compound & symmetry & theory & remark & highest optical phonon frequency at Γ [cm⁻¹] & experimental value \\
\hline
SiGe & #187 & r2SCAN & without LO-TO splitting & 489 & Si0.5Ge0.5 (diamond-type random alloy, Fd-3m): highest zone-centre phonon 490 cm⁻¹ (film, 300 K, Raman scattering) \\